Within r2SCAN+rVV10, lithium yttrium iridium iodide (Li₃Y₄Ir₂I₆) (Pm) is found to have a current spin polarization (I_maj − I_min)/(I_maj + I_min) of 0.0 %, an RMS Fermi velocity vF,rms of 3.43 10⁵ m/s, a minimum directional plasma frequency of 0.14 eV, a resistivity–MFP product of 43.2 10⁻¹⁶ Ω m², a ρλ along the best axis of 28.3 10⁻¹⁶ Ω m² and a largest plasma energy ħω_p along any direction of 2.55 eV.

Within r²SCAN, BaTeF₆ (Fdd2) is found to have a calculated band gap of 6.04 eV.

Within Boltzmann equation in PET-MAD, on a structure that the potential relaxed and DFT didn't, Ca₆HgSI₆Cl₆ (R-3) (temperature: 300) is found to have a fractional contribution of the wave-like channel to κph at T = 300 K from the BTE using a machine-learning potential (MLP) of 36 %, a fractional four-phonon scattering rate Γ4/Γ_tot of heat-carrying phonons at 300 K from the Boltzmann transport equation (BTE) using an ML interatomic potential of 10 % and a Λ at κ_cum/κL = 0.5 (MLP-based phonon BTE, 300 K) of 14.2 nm.

Experimentally, Nb3Os (Pm-3n) has a volume of 16.93 Å³/atom (diffraction). Cr3Si-type Nb₃Os was studied in r²SCAN, where its volume per atom equals 17.0 Å³/atom.

Measurements on NdRu2Si2 (I4/mmm) find a volume of 16.86 Å³/atom (diffraction). neodymium ruthenium silicide (NdRu₂Si₂) (I4/mmm) was studied in r²SCAN, where its volume per atom equals 17.3 Å³/atom.

Within optB86b-vdW, TeSe₂ (P-3m1) is found to have a crystal density of 5.87 g/cm^3, an energy above the convex hull of competing phases of -12 meV per atom and a DOS(EF) of 0.01 per eV per atom.

L12 ZrRh₃ was studied in r²SCAN, where its current spin polarization (I_maj − I_min)/(I_maj + I_min) equals 0.0 %, its minimum directional plasma frequency equals 6.07 eV, its largest plasma energy ħω_p along any direction equals 6.07 eV, its resistivity–MFP product equals 7.4 10⁻¹⁶ Ω m², its ρλ along the best axis equals 7.4 10⁻¹⁶ Ω m² and its resistivity–mean free path product along the least favorable axis equals 7.4 10⁻¹⁶ Ω m².

LaRhP (P63/mmc) was studied in r²SCAN, where its crystal density equals 7.33 g/cm^3, its energy above the convex hull of competing phases equals 21 meV per atom, its atomisation energy per atom equals 5.63 eV/atom and its DOS(EF) equals 0.79 per eV per atom.

sodium lithium zinc oxide (NaLiZnO₂) (C2/m) was studied in DD-r2SCANH with spin-orbit coupling, where its DD-r²SCANH Eg(min. direct) − Eg(fundamental) equals 0.00 eV.

Experiment gives OsSe2 (Pa-3) a volume of 17.52 Å³/atom (diffraction). osmium selenide (OsSe₂) (Pnnm) was studied in r2SCAN+rVV10, where its volume per atom equals 18.4 Å³/atom.

Within r2SCAN linear response, Monte Carlo, lithium iron antimonide (Li₄FeSb₂) (P4₁22) (transition: Néel) is found to have a Néel temperature from linear-response theory of 404 K.

Within r²SCAN, yttrium titanium molybdenum oxide (Y₂Ti₃MoO₁₂) (P2₁/c) is found to have a static dielectric constant ε0 of 76.3.

Within r²SCAN, PdPtZn2 (P4/mmm) is found to have a r2SCAN electron-phonon resistivity at 300 K in the lowest-resistivity direction of 2.64 micro-ohm cm, a maximum-to-minimum directional resistivity ratio from the r²SCAN functional of 1.64, a phonon contribution to the resistivity at 77 K (Ziman formula, r2SCAN meta-GGA) of 0.67 micro-ohm cm, a r2SCAN phonon-limited TCR at 300 K of 0.351 % per K, a Drude mean free time of electrons at 300 K from the r2SCAN functional of 25.6 fs and a plasma energy ħω_p (r2SCAN) of 7.31 eV.

In2Sn2Te5 (P-3m1) was studied in r²SCAN, where its net magnetization equals 0.00 μB per atom.

Within r²SCAN, M'-LuTaO₄ (P2/c) is found to have a net magnetization of 0.00 μB per atom.

Within r²SCAN, sodium tantalum oxide (Na₂Ta₂O₅) (P4₂/mmc) is found to have a volume per atom of 13.5 Å³/atom.